Simulation summary

At the r2SCAN+rVV10 level, triclinic Tl2NiAs4Se8 (P-1, #2) shows a shear modulus μ of 9 GPa and a tensile modulus of 23 GPa.

According to r2SCAN, at 300 K with vibrations, orthorhombic yttrium thorium boride YThB5 (Pnma, #62) has a mean atomic volume at T = 300 K (r²SCAN, lattice vibrations included) of 13.11 A^3/atom.

According to r2SCAN, cubic calcium yttrium bismuth selenide Ca2Y6BiSe7 (Fm-3m, #225) has a volumetric mass density of 5.64 g/cm3, a ΔE vs. competing phases of 21 meV atom⁻¹, an atomization energy per atom of 5.01 eV/atom and a DOS at the Fermi level of 0.35 per eV per atom.

According to r2SCAN+rVV10, tetragonal silver copper tantalum telluride AgCu2TaTe4 (P-42m, #111) has a volumetric mass density of 6.96 g/cm3, a ΔE vs. competing phases of -6 meV atom⁻¹ and an atomization energy per atom of 4.00 eV/atom.

According to r2SCAN, Zr4Nb4Ni (I4/mmm) has a magnetic moment per atom of 0.0 μB per atom.

At the r2SCAN+U level, Nd2WO6 (P212121) shows a formation enthalpy of -3.2 eV/atom. In experiments on Nd2WO6 (C2/c), the formation enthalpy is -2831 kJ/mol, or -3.26 eV/atom.

According to r2SCAN+rVV10, Hf3TeS5 (P31m) has a volumetric mass density of 6.22 g/cm3, a ΔE vs. competing phases of 14 meV atom⁻¹ and an atomization energy per atom of 5.87 eV/atom.

At the r2SCAN level, a (10-11)-oriented hexagonal ordered Sn0.5Si0.5 surface (P63mc, #186) (remark: may be polar) shows a surface energy σ of 1.1 J/m2.

According to r2SCAN, rhombohedral MoSi12As6 (R-3, #148) has a volumetric mass density of 3.51 g/cm3, a ΔE vs. competing phases of 284 meV atom⁻¹, an atomization energy per atom of 4.02 eV/atom and a DOS at the Fermi level of 0.24 per eV per atom.

According to r2SCAN, alumotantite (aluminum tantalate) has a lattice contribution to the thermal conductivity along a at 300 K (Boltzmann transport, r2SCAN functional) of 14.09 W/(m K), a lattice thermal conductivity along the b axis at 300 K (BTE, r2SCAN) of 6.89 W/(m K), a lattice thermal conductivity κ_L in the c direction at 300 K from the phonon BTE with the r2SCAN functional of 12.61 W/(m K), a phonon MFP at 50% of cumulative κ_L at 300 K from the Boltzmann transport equation with r2SCAN of 48.0 nm, a κ_L (avg., isotopically pure, 300 K, r2SCAN-BTE) of 11.24 W/(m K) and a fractional four-phonon contribution to the inverse lifetime of heat-carrying phonons at 300 K from Boltzmann transport theory at the r2SCAN level of 4.6 %. Experiment gives AlTaO4 (C2/m) a thermal conductivity of 3.9 W/(m K) (polycrystal, 94.5% dense, 298 K, laser flash with DSC heat capacity).

According to r2SCAN+U, orthorhombic NiCo2(AsO4)2 (Cmce, #64) has a magnetic moment per atom of 0.0 μB per atom.

At the r2SCAN+rVV10 level, orthorhombic NdAsSe (Pnma, #62) shows a shear modulus μ of 51 GPa and a tensile modulus of 127 GPa.

According to r2SCAN+rVV10, tetragonal CdIn4Al2As4Se4 (I-4m2, #119) has a shear modulus μ of 24 GPa and a tensile modulus of 61 GPa.

According to r2SCAN, at 300 K with vibrations, FeAlN2 (Pna21) has a mean atomic volume at T = 300 K (r²SCAN, lattice vibrations included) of 10.96 A^3/atom.

According to r2SCAN, orthorhombic Eu3Cu2In9 intermetallic (Immm, #71) (remark: the magnetic order is undecided) has a largest site-resolved magnetic moment of 6.92 μ_B, a volume magnetization μ_0M of 0.00 T, an absolute spin polarisation at the Fermi level of 0.00 % and an energy gain of the FM state over the most stable alternative spin configuration of -1 meV per magnetic atom.

According to r2SCAN+rVV10, rhombohedral NaC5AsO (R3m, #160) has a volumetric mass density of 1.97 g/cm3, a ΔE vs. competing phases of 913 meV atom⁻¹ and an atomization energy per atom of 5.31 eV/atom.

At the r2SCAN level, orthorhombic strontium nitride SrN4 (Pnma, #62) shows a bulk modulus B of 53 GPa.

At the Boltzmann equation in r2SCAN+U level, rhombohedral MgMn(BO3)2 (R-3, #148) (temperature: 300) shows an average frequency-normalised phonon broadening at 300 K from r2SCAN+U Boltzmann transport calculations of 0.70 % and a relative contribution of phonon coherences to the lattice thermal conductivity at 300 K (BTE, r2SCAN+U) of 1.00 %.

According to r2SCAN, cubic strontium iridium oxide Sr4Ir6O19 (I23, #197) has a bulk modulus B of 112 GPa.

According to HSE06, orthorhombic potassium mercury chloride KHgCl3 (Pnma, #62) has a calculated direct band gap of 3.83 eV.

At the Boltzmann equation in PET-MAD, on a structure that the potential relaxed and DFT didn't level, triclinic Bi2Se2O9 (P-1, #2) (temperature: 300) shows an off-diagonal share of the lattice thermal conductivity at 300 K in an MLIP-based BTE calculation of 44.00 %, a Γ_4ph/Γ_total of heat-carrying modes (300 K, BTE, ML potential) of 19.0 %, a phonon mean free path at 50% cumulative lattice thermal conductivity at 300 K (BTE, machine-learning potential) of 3.4 nm, an a-axis lattice thermal conductivity at 300 K (BTE, machine-learned potential) of 0.73 W/(m K), a phononic thermal conductivity κ_ph parallel to the crystallographic b axis at 300 K from the BTE with a machine learning potential (MLP) of 0.75 W/(m K) and a c-axis lattice thermal conductivity at 300 K from the Boltzmann transport equation with a machine-learned potential of 0.67 W/(m K).

According to r2SCAN, the (216) surface of Nb3W (P4/mmm) has a work function of 3.9 eV.

According to r2SCAN+U, a (20-1)-oriented monoclinic aluminum tungsten oxide AlWO4 surface (C2/m, #12) has an ionisation energy of 6.1 eV.

According to TASK, chalcopyrite MgSiP2 (I-42d) has a calculated direct–fundamental bandgap difference (TASK) of 0.00 eV.

According to r2SCAN+rVV10, CdAlSiAs3 (Cm) has a formation enthalpy of -0.3 eV/atom.

At the r2SCAN level, cubic WSI (F-43m, #216) shows a formation enthalpy of -0.5 eV/atom.

According to r2SCAN, tetragonal ScZrPd6 intermetallic (I4mm, #107) has a magnetic moment per atom of 0.0 μB per atom.

According to r2SCAN+rVV10, Ac2AgSbSe5 (Pnma) has a mean atomic volume of 27 A^3/atom.

At the HSE06 level, rhombohedral CaYTa2O3N3 (R3, #146) shows a magnetic moment per atom of 0.0 μB per atom.

At the HSEsol level, Ga5Al3As8 (P-4) shows a clamped-ion dielectric permittivity ε(∞) of 9.72, a frequency of the lowest-lying optic mode at the zone centre of 73 cm⁻¹ and a highest zone-centre vibrational frequency including the LO shift of 382 cm⁻¹.

At the Boltzmann transport at a constant relaxation time (r2SCAN's bands fitted to HSE06's, with spin-orbit coupling) level, monoclinic TiNbMoSb2Te5 (Cm, #8) (temperature: 600, bands: hse06, doping: 21) shows a Seebeck coefficient at 600 K and a hole concentration of 10²¹ cm⁻³ in the constant relaxation time approximation of 95 μV/K, a m*_cond (p = 10²¹ cm⁻³, T = 600 K) of 1.44 m0, a Fermi surface complexity factor at a hole concentration of 10²¹ cm⁻³ and 600 K of 1.3, a p-type power factor maximised over carrier concentration at 600 K for a 10 fs scattering time of 20.2 μW/(cm K²), a best-axis power factor S²σ at optimal hole doping at 600 K for a relaxation time of 10 fs of 23.3 μW/(cm K²) and a p-type PF_best/PF_worst at 600 K and the optimal doping for the best axis of 1.5.

At the r2SCAN level, orthorhombic ordered Ta3W0.5Mo2.5N4 (Pmm2, #25) shows a magnetic moment per atom of 0.0 μB per atom.